{"formula": "tetragonal Au-In-Al compound Au2InAl2", "sg": "I4/mmm", "xc": "r2SCAN", "share of sunlight that a flat surface absorbs [%]": 20, "plasmonic quality −ε1/ε2 at 633 nm": 1.19, "reflectance at 633 nm [%]": 79, "transmittance of daylight through a film 10 nm thick [%]": 21, "contrast of the reflectance between polarisations at 633 nm [points]": 12, "ratio of the second-greatest to the greatest of the three principal plasma energies": 1}
{"formula": "trigonal lithium tantalum molybdenum oxide (LiTaMoO6)", "sg": "P31c", "case": "gap: G0W0, wavelength: 285, thickness: 500", "xc": "r2SCAN with independent particles and G0W0's gap", "spread of the onset of absorption between polarisations [eV]": 0.02, "absorption coefficient at 285 nm [per μm]": 40.34, "electronic permittivity by independent particles": 5.86, "Abbe number": 14.8}
{"formula": "hexagonal As1 Sb1", "sg": "P63mc", "xc": "DD-RSH-CAM with spin-orbit coupling", "calculated band gap [eV]": 1.17, "lab value": "As1 Sb1 (R3m): band gap 0 eV (metallic, no gap)"}
{"formula": "tetragonal Al1 Cs1 Ge1 Se4", "sg": "I-4", "xc": "r2SCAN+rVV10", "net magnetic moment [μB per atom]": 0.00}
{"formula": "K2Li2Be3F10", "sg": "Fdd2", "xc": "r2SCAN+rVV10", "lowest optical vibration at Γ [cm⁻¹]": 68}
{"formula": "cubic lithium beryllium hydride (Li2BeH4)", "sg": "Fd-3m", "xc": "the Bethe-Salpeter equation for an X-ray absorption spectrum (on r2SCAN's bands)", "cross-section at the first peak of the Be K edge by the Bethe-Salpeter equation [Mb]": 16.5}
{"formula": "rhombohedral Cu3 S1 Te3 V1", "sg": "R3m", "xc": "HSE06", "calculated band gap [eV]": 1.05}
{"formula": "Tl4HgBr6", "sg": "P4/mnc", "xc": "r2SCAN+rVV10", "volume [Å³ per atom]": 31.0, "lab value": "volume 32.29 Å³/atom (diffraction)"}